Simulation summary

Calculations on Pb2SrCaS4 in P2/m, monoclinic with DFT-r2SCAN yield a hole mass (harmonic mean over directions) of 0.368 m_e.
Calculations on In2O3 in Cmc2_1, orthorhombic (+3% biaxial strain parallel to (001), zero out-of-plane strain) with HSEsol (remark: doubtful) yield a hole mass (harmonic mean over directions) of 3.291 m_e.
With r2SCAN+D3(BJ), we obtain for C18H12N2S2 in C2, monoclinic (remark: doubtful) a hole mass (harmonic mean over directions) of 2.503 m_e.
Calculations on Ba2AlNbO6 in Fm-3m, cubic (+2% biaxial strain parallel to (111), zero out-of-plane strain) with DFT-r2SCAN (remark: doubtful: the result may have an error that comes from the set-up or the analysis) yield a hole mass (harmonic mean over directions) of 1.323 m_e.
With PBEsol+U, we obtain for Li2MoSe4 in Fd-3m a hole mass (harmonic mean over directions) of 0.399 m_e, a shear modulus (Hill average) of 13.58 GPa, a Young's modulus (Hill average) of 35.64 GPa, an elastic constant C11 of 54.94 GPa and an elastic constant C12 of 19.89 GPa.
Calculations on HgSe in P3_221, trigonal (+1.6% [1-100] uniaxial strain) with DFT-HSE06 (remark: doubtful: two programs disagree under PBEsol) yield a hole mass (harmonic mean over directions) of 1.162 m_e. As measured, unstrained HgSe (zinc blende, F-43m) has a hole mass of 0.78 m_e (single value).
Calculations on CsZnP in P-6m2, hexagonal (-2.4% [1-100] uniaxial strain) with mTASK (remark: doubtful) yield a hole mass (harmonic mean over directions) of 0.276 m_e.
With DFT-PBEsol, we obtain for MgCd3Te4 in P-43m a hole mass (harmonic mean over directions) of 0.211 m_e, a shear modulus (Hill average) of 13.20 GPa, a Young's modulus (Hill average) of 35.65 GPa, an elastic constant C11 of 50.37 GPa and an elastic constant C12 of 34.42 GPa.
Calculations on In2Si2O7 in Fd-3m, cubic (+2% biaxial strain parallel to (001), zero out-of-plane strain) with DFT-r2SCAN (remark: doubtful) yield a hole mass (harmonic mean over directions) of 1.640 m_e.
With DFT (LDA), we obtain for LiSbO2 in P4/nmm a hole mass (harmonic mean over directions) of 0.529 m_e and a median energy of the optical transitions of 3.874 eV.
Calculations on Cs4AuH3 in Fmmm, orthorhombic (Fmm2 configuration) with PBEsol+D3 (remark: doubtful) yield a hole mass (harmonic mean over directions) of 0.846 m_e.
With DFT-PBEsol, we obtain for orthorhombic CsPbBr3 in Pnma, orthorhombic a hole mass (harmonic mean over directions) of 1.432 m_e. As measured, it has a hole mass of 0.26 m_e (angle-resolved photoelectron spectroscopy).
Calculations on wurtzite ZnSe in P6_3mc, hexagonal (-1.5% [11-20] uniaxial strain) with DFT-PBEsol yield a hole mass (harmonic mean over directions) of 0.265 m_e, an energy relative to the unstrained cell of 1.250 meV/atom and a uniaxial stress, positive in tension of -1.200 GPa. Experimentally, unstrained ZnSe (phase not stated) has a hole mass of 0.6 m_e (300 K, zincblende and wurtzite not distinguished).
Calculations on LiNbO3-type MgTiO3 in R3c, rhombohedral (+1% isotropic strain within the (0001) plane) with HLE16 yield a hole mass (harmonic mean over directions) of 2.870 m_e.
With DFT-PBEsol, we obtain for perovskite CsCaH3 a hole mass (harmonic mean over directions) of 0.785 m_e.
With r2SCAN+D4, we obtain for C7H4Cl2O in P2_1, monoclinic (+3% biaxial strain parallel to (001), zero out-of-plane strain) (remark: doubtful) a hole mass (harmonic mean over directions) of 3.582 m_e.
Calculations on K4ThS4 in C2/m, monoclinic with DFT-PBEsol (remark: doubtful) yield a hole mass (harmonic mean over directions) of 1.733 m_e.
With DFT-PBEsol, we obtain for Al4SnSiS2 in I-4, tetragonal a hole mass (harmonic mean over directions) of 0.368 m_e.
With r2SCAN+rVV10, we obtain for C22H24S2 in P-1, triclinic (pressurized to 1.5 GPa) (remark: doubtful) a hole mass (harmonic mean over directions) of 2.059 m_e.
Calculations on C12H8AuN5O3 in C2, monoclinic (+0.75% isotropic strain within the (001) plane) with r2SCAN+D3(BJ) (remark: doubtful) yield a hole mass (harmonic mean over directions) of 2.198 m_e.
With DFT-PBEsol, we obtain for Na2H4InO4Cl in P4/nmm, tetragonal (remark: doubtful) a hole mass (harmonic mean over directions) of 5.872 m_e.
With DFT-r2SCAN, we obtain for BaAl2ZrO6 in P2_1/c, monoclinic (+2.4% isotropic strain within the (001) plane) (remark: doubtful) a hole mass (harmonic mean over directions) of 1.771 m_e.
With DFT-PBEsol, we obtain for NaBaAgGeS4 in I-4 a hole mass (harmonic mean over directions) of 1.344 m_e, a shear modulus (Hill average) of 15.83 GPa, a Young's modulus (Hill average) of 42.33 GPa, an elastic constant C11 of 79.31 GPa and an elastic constant C12 of 38.57 GPa.
With DFT (LDA), we obtain for Mg2ZnBN3 in P63/mmc a hole mass (harmonic mean over directions) of 0.479 m_e.
Calculations on C18H12Br4 in P-1, triclinic (+1.2% isotropic strain within the (001) plane) with rVV10 (remark: doubtful) yield a hole mass (harmonic mean over directions) of 0.526 m_e.
Calculations on B1 BaO (+1.5% [001]/[110] shear strain) with DFT-r2SCAN (remark: doubtful) yield a hole mass (harmonic mean over directions) of 1.014 m_e.
Calculations on Zn3SnSe4 in I-42m, tetragonal with DFT-r2SCAN yield a hole mass (harmonic mean over directions) of 0.638 m_e.
Calculations on NiN4H6O4 in C2/m, monoclinic (pressurized to 4 GPa) with DFT-r2SCAN (remark: doubtful) yield a hole mass (harmonic mean over directions) of 6.868 m_e.
With DFT-r2SCAN, we obtain for Sn2NbVO8F2 in Cm, monoclinic (remark: doubtful) a hole mass (harmonic mean over directions) of 3.734 m_e.
Calculations on GeSnSeTe in P6_3mc, hexagonal with vdW-DF yield a hole mass (harmonic mean over directions) of 0.482 m_e.
Calculations on Li2CaPbCl6 in R3, rhombohedral (under uniaxial strain of +3% in the [0001] direction, other dimensions fixed) with DFT-PBEsol (remark: doubtful) yield a hole mass (harmonic mean over directions) of 2.388 m_e.
Calculations on Pb2CdS3 in Immm, orthorhombic with LAK yield a hole mass (harmonic mean over directions) of 0.351 m_e.